Computed values

With DFT-PBEsol, we obtain for tetragonal ZnRu5Hf4 (P4/mmm) a min. optical phonon freq. at Γ (imag. as negative) of 50.27 1/cm.
Calculations on wurtzite-stannite Cu2MgSiSe4 (+1% axial strain in the [010] direction) with BEEF-vdW yield a calculated direct gap Eg,dir of 1.025 eV.
With r²SCAN+rVV10, we obtain for orthorhombic ordered CrTeBr0.5I0.5 (Pmm2) (FM) a formation energy from the elements of -0.73 eV per atom.
With DFT-HSE06, we obtain for rhombohedral Al2MgGeO6 (R3) a calculated direct gap Eg,dir of 6.568 eV.
Calculations on orthorhombic ordered Rb2MgSn0.5Si0.5 (Amm2) with DFT-PBEsol yield a formation energy from the elements of -0.05 eV per atom.
Calculations on cubic GaCo4Fe8Ge3 (P-43m) with SevenNet-l3i5 (machine-learned potential) yield a min. optical phonon freq. at Γ (imag. as negative) of 53.85 1/cm.
With DFT-PBEsol, we obtain for Sr2AgTl (P21/m) a min. optical phonon freq. at Γ (imag. as negative) of 42.25 1/cm.
With DFT (LDA), we obtain for trigonal PtSn2Te6 (P-3m1) (-1.2% (10-10) biaxial strain) a near-Fermi-level density of states (DOS, window half-width ≈ 0.2 eV) of 0.415 states/eV per atom.
With HSE12s, we obtain for trigonal SnHf2S5Te (P3m1) a calculated energy band gap of 0.00 eV.
With DFT-HSE06, we obtain for InSbSe2 (C2/c) (remark: doubtful: it includes the strain energy of another functional's geometry) a formation energy from the elements of -0.27 eV per atom.
With HSEsol, we obtain for C2Cl2FNS (P212121) (+1.2% biaxial strain in the (001) plane) a me* of 2.87 mₑ.
With DFT-r2SCAN, we obtain for monoclinic Sn2Au5Cu5 (P2) a V/N of 15.8 Å³ per atom.
With DFT-r2SCAN, we obtain for hexagonal TaGe (P63/mmc) a min. optical phonon freq. at Γ (imag. as negative) of 43.63 1/cm.
With DFT-HSE06, we obtain for rhombohedral Al2CaP2 (R-3m) a calculated direct gap Eg,dir of 2.395 eV.
With DFT-HSE06, we obtain for orthorhombic ordered Sn1.5Si1.5C2 (Imm2) a calculated energy band gap of 0.00 eV.
Calculations on rhombohedral InCsI3 (R-3) (+1.5% (0001) biaxial strain) with CHGNet 0.3.0 (machine-learned potential) yield a V/N of 51.4 Å³ per atom.
With DFT-r2SCAN, we obtain for MnCuSn (Pnma) a formation energy from the elements of 0.07 eV per atom.
With LDA (VWN), we obtain for trigonal Pt2VS2Se4 (P-3m1) (without spin polarization) a near-Fermi-level density of states (DOS, window half-width ≈ 0.4 eV) of 0.613 states/eV per atom.
With MACE-MPA-0 (machine-learned potential), we obtain for triclinic Zn2HgBeTe2Se2 (P1) (remark: without LO-TO splitting) a maximum zone-center phonon frequency (no LO-TO splitting) of 425 1/cm.
With DFT-PBEsol, we obtain for rhombohedral InTiF6 (R-3) (remark: doubtful) a V/N of 14.4 Å³ per atom.
Calculations on cubic PbBa3O5 (P-43m) with DFT-r2SCAN (remark: doubtful) yield a hole effective mass mh* harmonically averaged over directions of 1.216 mₑ.
Calculations on γ-nitrogen (N) with MVS yield a calculated energy band gap of 7.63 eV. In experiments on N2 (Pa-3), the optical gap is 8.5 eV (film, 6 K, VUV absorption).
With SevenNet-0 (machine-learned potential), we obtain for PbLa2ZrO6 (R32) a V/N of 17.5 Å³ per atom.
Calculations on α-Sn (Fd-3m) with r²SCAN+SOC yield a near-Fermi-level density of states (DOS, window half-width ≈ 0.2 eV) of 0.040 states/eV per atom.